crystal & space group & system & lab value & method & remark & result \\
\hline
rhombohedral cesium hexafluorobromate (CsBrF$_{6}$) & R$\bar{3}$m & - & - & HSE06 & doubtful: two programs disagree under PBEsol & lattice parameter a 5.863 angstrom \\
C10H8BrN3O2 & P21/m & +2% biaxial strain in the (001) plane, other dimensions held & - & r2SCAN+D3(BJ) & doubtful: the k-points may have missed a band edge, or a crossing of bands & harmonic mean of the directional hole effective masses 5.312 m0 \\
orthorhombic Ag$_{2}$InF$_{5}$ & Cmcm & -0.5% biaxial strain in the (010) plane & - & GW (G0W0@HSE06) & - & calculated lowest direct band-gap energy E$_{dir}$ 4.672 eV \\
rhombohedral ordered Mg$_{0.25}$Hg$_{0.75}$S & R3m & +4.5% biaxial strain in the (11-20) plane & - & r2SCAN & - & lattice parameter a 4.253 angstrom; c lattice constant 42.35 angstrom; calculated density 5.934 g cm⁻³; ⟨d$_{NN}$⟩ 2.563 angstrom; shortest S–neighbor distance in the first coordination shell 2.503 angstrom; d$_{max}$ from S to its first coordination shell 2.625 angstrom \\
tetragonal BaMgPH & P4/nmm & - & - & r2SCAN & - & average volume per atom 22.1 Å³/atom \\
beta-gallium selenide & P6$_{3}$/mmc & -1% uniaxial strain along [11-20] & unstrained GaSe (P63/mmc): volume = 24.24 Å³/atom (diffraction) & rev-vdW-DF2 & - & average volume per atom 24.9 Å³/atom \\
orthorhombic AgAu$_{2}$Pb & Cmc2$_{1}$ & -0.75% biaxial strain in the (100) plane & - & PBEsol & - & lattice parameter a 3.373 angstrom; unit-cell parameter b 10.82 angstrom; c lattice constant 8.785 angstrom; calculated density 14.69 g cm⁻³; ⟨d$_{NN}$⟩ 2.825 angstrom; shortest Ag–neighbor distance in the first coordination shell 2.801 angstrom \\
Zr3TiS8 & Cmmm & - & - & HSE06 & - & calculated bandgap 0.98 eV \\
rhombohedral Au$_{4}$Co$_{3}$IrTe$_{8}$ & R$\bar{3}$m & - & - & r2SCAN & - & average volume per atom 25.3 Å³/atom \\
monoclinic Nd$_{2}$MnIr$_{2}$ & C2/m & - & - & PBEsol & - & average volume per atom 19.9 Å³/atom \\
C20H10N2 & P-1 & - & volume = 10.24 Å³/atom (100 K, diffraction) & HSE06+D3(BJ) & - & average volume per atom 10.1 Å³/atom \\
tetragonal La$_{2}$CoPtGa$_{4}$Al$_{8}$ & I4/mmm & - & - & PET-OMat-S (machine-learned potential) & - & C$_{44}$ 55.45 GPa; Poisson's ratio from the Hill-averaged bulk and shear moduli 0.254; longitudinal acoustic velocity (polycrystalline average) 5.140 km/s; v$_{t}$ (polycrystal) 2.953 km/s; Debye temperature from elastic wave velocities 367.1 K \\
Mg3Sc4Al & P4/mmm & - & - & AM05 & - & average volume per atom 21.7 Å³/atom \\
trigonal Hf$_{2}$WS$_{2}$Se$_{4}$ & P3m1 & - & - & r2SCAN+rVV10 & doubtful: it includes the strain energy of another functional's geometry & enthalpy of formation -1.18 eV atom⁻¹ \\
trigonal Cs$_{2}$NaMnH$_{6}$ & P$\bar{3}$m1 & spins parallel & - & HSE06 & - & calculated bandgap 2.51 eV \\
monoclinic Sr$_{4}$Au$_{2}$O & P2$_{1}$/m & on the lattice of Ba4Au2O & - & PBEsol & - & DOS within ~0.4 eV of E$_{F}$ 0.502 states/eV per atom \\
monoclinic SnGeSSe & Pm & - & - & GLLB-SC & - & calculated lowest direct band-gap energy E$_{dir}$ 1.406 eV \\
tetragonal CdHgZn$_{2}$S$_{4}$ & I$\bar{4}$2m & -1% uniaxial strain along [001] & - & PBEsol & - & elastic strain energy 0.296 meV atom⁻¹; uniaxial normal stress (compression negative) -0.398 GPa \\
Ga4NAs3 & Cm & +1.5% shear strain between [010] and [100] & - & MACE-MPA-0 (machine-learned potential) & - & elastic strain energy 0.352 meV atom⁻¹; shearing stress 0.370 GPa \\
tetragonal Al$_{3}$MoRu$_{2}$ & P4/mmm & on the lattice of Ti3MoRu2 & - & GAM & - & calculated bandgap 0.00 eV \\
cubic Ti$_{7}$GaN$_{2}$ & Fm$\bar{3}$m & - & - & MACE-MPA-0 (machine-learned potential) & without LO-TO splitting & top zone-centre optical mode 527 cm^-1 \\
tetragonal Sc$_{2}$MoO$_{6}$ & I$\bar{4}$2m & on the lattice of Lu2MoO6 & - & PBEsol & - & C$_{33}$ 180.3 GPa; C$_{44}$ 25.85 GPa; Poisson's ratio from the Hill-averaged bulk and shear moduli 0.315; longitudinal acoustic velocity (polycrystalline average) 6.010 km/s; v$_{t}$ (polycrystal) 3.126 km/s; Debye temperature from elastic wave velocities 438.6 K \\
trigonal Hf$_{4}$SnS$_{7}$Se$_{3}$ & P3m1 & - & - & vdW-DF-cx & - & calculated lowest direct band-gap energy E$_{dir}$ 1.347 eV \\
L10 VIr & P4/mmm & - & - & PBEsol & - & K$_{0}$ 302 GPa \\